| crystal | space group | case | method | result | experimental value |
|---|---|---|---|---|---|
| Rb2PbGeBr6 | Pc | - | r²SCAN | enthalpy of formation -1.32 eV per atom | - |
| vacancy-ordered double perovskite Rb2SnBr6 | Fm-3m | - | r2SCAN+rVV10 | computed minimum direct band gap 1.54 eV | - |
| TaMoSe₃Br | P3m1 | - | r2SCAN+D4 | enthalpy of formation -0.82 eV per atom | - |
| CsHfIO₆ | Imma | - | r²SCAN | enthalpy of formation -1.79 eV per atom | - |
| VAs | P63/mmc | - | r2SCAN+rVV10 | theoretical density 6.47 g/cm^3; energy above the lowest-energy combination of other phases -92 meV atom⁻¹; E_coh 4.67 eV per atom; total DOS at the Fermi energy 0.31 per eV per atom | VAs (Pnma): density = 6.28 g/cm³ |
| KBC₄N₄ | I4₁/a | - | HSE06 | computed E_gap 7.85 eV | - |
| ClO₂ | P-1 | - | r2SCAN+rVV10 | theoretical density 2.46 g/cm^3; energy above the lowest-energy combination of other phases 199 meV atom⁻¹; E_coh 2.25 eV per atom | - |
| ZnHfF6 | P42/m | - | r²SCAN | total (electronic + ionic) dielectric constant 16.4 | - |
| Y5GaAl2Si7 | P-6m2 | - | isotropic Eliashberg theory in r2SCAN | isotropic Eliashberg Tc 4.6 K | - |
| CsIn₅Te₈ | C2/m | - | r2SCAN+rVV10 | computed E_gap 0.52 eV | - |
| GaTeCl | Pnnm | start: r²SCAN | GW (G0W0 from r2SCAN) | computed E_gap 3.54 eV | - |
| NbFeP | Pnma | - | r²SCAN | mean atomic volume 12.6 Å3/atom | - |
| HgReO₄ | P2₁/c | - | G0W0 with spin-orbit coupling | computed E_gap 4.54 eV | - |
| Ta₃In | P4/mmm | - | GGA-PBEsol | net magnetic moment μ 0.00 Bohr magnetons per atom | - |
| CsNiI3 | P63/mmc | - | r2SCAN+rVV10 | largest principal effective mass of holes 4.70 m0; energy separation between the highest and second-highest valence bands at the VBM k-point 0.06 eV; minimum interband spacing to the next-higher band over near-edge electron states 0.00 eV; minimum splitting between the top two valence bands near the VBM 0.00 eV | - |
| YBiNb₂O₈ | C2 | - | r²SCAN | total (electronic + ionic) dielectric constant 33.3 | - |
| BaPtP | P-6m2 | wavelength: 633, thickness: 10 | PBEsol, for the best-conducting or the mean polarisation | lowest plasmon energy ħω_p (highest-conductivity or averaged polarization) 11.84 eV; photon energy at which the imaginary part of the interband dielectric function reaches 1 (highest-conductivity polarization or polarization average) 0.71 eV | - |
| CsBiS₂ | R-3m | - | a fit to the RPA's screening (on r2SCAN's bands) | screening parameter 1.19 Å⁻¹ | - |
| NiZrTe | F-43m | - | GGA-PBEsol | enthalpy of formation -0.37 eV per atom | - |
| SnSe₂ | P4₂/nmc | temperature: 300, bands: hse06, carriers: electrons, doping: 19 | strained cells' levels (r2SCAN, without spin-orbit coupling) | CBM deformation potential E_def 3.0 eV | - |
| LiNbO3-type MgSnO₃ | - | - | r²SCAN | mean atomic volume 11.1 Å3/atom | - |
| LiMn₂CuAs₂ | Ibam | - | HSE06 | computed E_gap 1.10 eV | - |
| RbNaCrO₄ | Cmcm | - | r2SCAN+rVV10 | enthalpy of formation -2.10 eV per atom | - |
| Ga₄Te₇Cl₂ | P2/m | - | r2SCAN+rVV10 | electron DOS mass 0.78 m0; effective electron mass mn* in the direction of lowest mass 0.12 m0; largest principal value of the conduction-band effective mass tensor 7.77 m0; vertical energy gap from the conduction band edge to the next band up 0.47 eV; hole density-of-states effective mass 2.13 m0; lowest hole effective mass in any crystal direction 0.25 m0 | - |
| LaCuZnSbP | P3m1 | - | GGA-PBE | theoretical density 6.16 g/cm^3; energy above the lowest-energy combination of other phases 73 meV atom⁻¹; E_coh 3.63 eV per atom | - |
| GeI₂ | Pnma | - | HSE06 | computed E_gap 2.56 eV | GeI2 (P-3m1): band gap = 2.59 eV (optical measurement) |
| PaWBeB | P212121 | wavelength: 633, thickness: 10 | r²SCAN | C* 3; solar absorptance of a flat surface 38 %; visible light transmittance of a film 10 nm thick 18 %; width of the hyperbolic energy window 0.00 eV; reflectance difference between polarizations at 633 nm 3 points | - |
| Zr₅Pb₃Te | P6₃/mcm | - | GGA-PBEsol | net magnetic moment μ 0.00 Bohr magnetons per atom | - |
| KGaF3 | P-31m | - | r²SCAN | net magnetic moment μ 0.00 Bohr magnetons per atom | - |
| Ag2Ga | P-6m2 | - | r²SCAN | enthalpy of formation 0.04 eV per atom | - |
| LiMgNiPt | F-43m | - | r²SCAN | theoretical density 8.90 g/cm^3; E_coh 3.78 eV per atom; total DOS at the Fermi energy 0.349 per eV per atom | - |
| YAlAc₂O₆ | Fm-3m | - | r2SCAN, of the electrons alone, at long wavelengths | n 2.100; birefringence δ 0.000 | - |